Calculated properties

formula	space group	system	experiment	functional	remark	result
2H beta-GaSe	-	two-dimensional structure, N = 2 layers	-	LDA	-	hole effective mass (harmonic mean over directions) 2.154 m_e
ordered In0.75Ga0.25P	No. 1	neutral In antisite on the Ga site (In_Ga), 32-atom supercell, elemental reference states	-	r2SCAN+D4	doubtful: it includes the strain energy of another functional's geometry	ΔEf 0.18 eV
ordered W0.5Mo0.5O3	No. 38	-	-	PBE0@PBE	-	calculated Eg (direct) 3.113 eV
ScTa2V	No. 25	substitutional Nb on the Sc site (Nb_Sc), 1-in-8 replacement	-	GGA-PBE	-	a-axis lattice constant 3.332 angstrom; unit cell dimension b 4.757 angstrom; lattice constant c 4.575 angstrom; avg. dopant–NN distance (14 neighbors) 2.996 angstrom; atomic volume change ΔΩ/Ω0 -0.532 %
epsilon-InSe	-	two-dimensional structure, 1-layer-thick film	-	PBE+D3(BJ)	-	average nearest-neighbor distance ⟨dNN⟩ 2.656 angstrom; z_max − z_min of the atomic positions 5.385 angstrom; a-axis lattice constant 4.013 angstrom
α-PbO	P4/nmm	sheet, 3 layers	bulk PbO (P4/nmm): smallest direct gap 2.84 eV (300 K, optical absorption)	RPBE	-	calculated Eg (direct) 2.185 eV
Al2GaAs3	No. 119	(100) facet, thickness t = 8.0 Å	-	PET-MAD-S 1.6 (machine-learned potential)	-	surface energy 0.79 J m-2
MgZn2O3	Cm	neutral O vacancy (site 2 of 6), 36-atom cell	MgZn2O3 (alloy, P63mc): band gap 3.99 eV (film, optical transmission)	r2SCAN+rVV10	-	calculated largest spacing between adjacent energy levels near the Fermi level 2.306 eV; calculated electronic gap between occupied and empty levels 2.306 eV
LiCu2VS4	No. 111	-	-	GGA-PBEsol	-	bulk modulus 28 GPa
AlIn3Ga2Te4S4	No. 6	neutral missing Te atom (V_Te) (next to 2 Al, 1 Ga and 1 In), 28-atom simulation cell	-	r²SCAN	doubtful: the average over energy may be far from the value at the Fermi level itself, and can even change the other way	density of electronic states g(E) within roughly 0.4 eV on either side of the Fermi level 0.059 states/eV per atom
RbZn4As3	No. 123	substitutional O on the As site (O_As) (8-fold site), 1-in-12 replacement	-	r²SCAN	-	a-axis lattice constant 4.145 angstrom; lattice constant c 10.37 angstrom; avg. dopant–NN distance (8 neighbors) 2.678 angstrom; atomic volume change ΔΩ/Ω0 -0.917 %
GeBi2Te4	No. 166	two-dimensional structure, 1-layer-thick film	-	rVV10	-	cleavage energy Ecl 0.42 J m-2